Calculated properties

According to DFT-HSE06, neutral antisite Na on the Lu sublattice (Na_Lu) in LuCaNaH6 in P-6 (vs. pure elements, 54 atoms/cell) (remark: doubtful: it includes the strain energy of another functional's geometry) has a formation energy E_f of 8.10 eV.
According to DFT-HSE06, Sn4Au5Cu in I4 (remark: doubtful: it includes the strain energy of another functional's geometry) has a formation energy per atom of -0.06 eV per atom.
At the DFT-r2SCAN level, neutral antisite Pt on the As sublattice (Pt_As) in GaPt5As in P4/mmm (28 atoms/cell) shows a mean outward relaxation of the nearest neighbours around the defect of 0.078 Å and a displacement d_max of the most displaced host atom of 0.107 Å.
According to HSE12s, the (001) surface of SrMg4Ag2 in P42/mnm (4.6 Å film) has a calculated bandgap energy of 0.00 eV.
According to TM, a neutral Sn interstitial (Sn_i) in Sn2SiGe2 in P1 (30 atoms/cell) has an electronic DOS in a window of about ±0.4 eV centered on the Fermi energy of 0.185 states/eV per atom.
At the DFT-r2SCAN level, a neutral Ga vacancy (V_Ga) (next to 3 Pd, 2 Rh and 6 Ti) in Ga2PdRhTi2 in P-6m2 (vs. pure elements, 36 atoms/cell) shows a formation energy E_f of 2.15 eV.
At the DFT-r2SCAN level, In substituting for Ag (site 1 of 4) in Ag4Cu3Al in R3m (1 in 16) shows a lattice constant a of 2.811 Å, a lattice parameter c of 52.98 Å, a ⟨d⟩ from the doped site to its 12 NNs of 2.845 Å and a relative variation of the volume per atom of 0.899 %.
According to DFT-HSE06, Ta4NiPt in I422 has a calculated bandgap energy of 0.00 eV.
According to DFT-PBEsol, a Cr-for-Ti substitution (Cr_Ti) in AlTiN in I-4m2 (1 out of 10) has an electronic DOS in a window of about ±0.4 eV centered on the Fermi energy of 0.516 states/eV per atom, a spin polarization ratio near the Fermi energy of -0.79 %, a total spin magnetic moment of the cell of 0.207 μB and a maximum local spin moment of 0.418 μB.
At the DFT-r2SCAN level, CrV3 in P4/mmm shows a lattice constant a of 2.926 Å and a lattice parameter c of 5.941 Å.
At the DFT-HSE06 level, LaTiO3 in C2/m (remark: doubtful) shows a calculated bandgap energy of 0.27 eV. When LaTiO3 (Pnma) is measured, the band gap is 0.1 eV (300 K, optical conductivity).
At the DFT-PBEsol level, a neutral Zn vacancy in Mg3ZnO4 in C2/m (32-atom cell) shows a total spin magnetic moment of the cell of 2 μB and a maximum local spin moment of 0.207 μB.
According to HISS, a Sb-for-Sn substitution (Sb_Sn) in SnTaK2O6 in Fm-3m (1 out of 4) has an electronic DOS in a window of about ±0.4 eV centered on the Fermi energy of 0.345 states/eV per atom.
At the DFT-r2SCAN level, P substituting for O (site 2 of 3) in CaSeO3 in P21/c (1 in 24) shows a substitutional energy of 5.57 eV.
At the revTPSS level, K4ZnP2 in R-3m shows a volume of 34.1 Å³ per atom. Experimentally, it has a volume of 34.53 Å³/atom (diffraction).
According to DFT-HSE06, MnO2 (manganese dioxide) in Fd-3m (remark: not the ground state) has a calculated widest gap in the density of states around EF of 3.043 eV, a calculated highest occupied to lowest unoccupied eigenvalue gap of 3.043 eV and a maximum local spin moment of 3.039 μB. Experimentally, MnO2 (rutile, P42/mnm) has an ordered moment of 2.34 μB (for Mn, neutron scattering). Experimentally, MnO2 (β, P42/mnm) has a band gap of 0.26 eV.